Computed values

| compound | symmetry | case | experimental value | method | volume [Å³/atom] |
|---|---|---|---|---|---|
| tetragonal Ir$_{2}$LaB$_{2}$N | #139 | - | - | r2SCAN+rVV10+SOC | 12.7 |
| monoclinic ordered LiGaSe$_{0.5}$Te$_{1.5}$ | #5 | - | - | vdW-DF-cx | 28.7 |
| orthorhombic ordered Mg$_{0.5}$Cd$_{0.25}$Zn$_{0.25}$Te$_{0.5}$Se$_{0.5}$ | #25 | - | - | MACE-MPA-0+D3(BJ) (machine-learned potential) | 29.0 |
| cubic Li$_{3}$SbS$_{4}$ | #215 | (001) biaxial strain, ε = +1% | - | DFT (r2SCAN) | 21.8 |
| tetragonal In$_{4}$GeSb$_{2}$S | #121 | - | - | DFT (PBEsol) | 31.0 |
| Nowotny–Juza ZnLiP | - | external pressure of 3 GPa | ZnLiP (F-43m) at ambient pressure: volume = 16.08 Å³/atom (diffraction) | rSCAN | 14.9 |
| tetragonal ordered PbS$_{0.5}$Se$_{0.5}$ | #141 | external pressure of 3 GPa | - | hybrid DFT (HSE06) | 26.6 |
| monoclinic ScYLi$_{2}$Se$_{2}$S$_{2}$ | #10 | - | - | BLYP | 21.8 |
| triclinic ordered RuAl$_{0.75}$In$_{2.25}$ | #1 | - | - | DFT (PBEsol) | 20.6 |
| tetragonal AlNb$_{2}$Ta | #123 | - | - | hybrid DFT (HSE06) | 17.3 |
| orthorhombic InS | #58 | (010) biaxial strain, ε = -1.5% | unstrained InS (Pnnm): volume = 23.29 Å³/atom (diffraction) | DFT (r2SCAN) | 24.2 |
| rhombohedral HfZnN$_{2}$ | #166 | - | - | MS0 | 13.7 |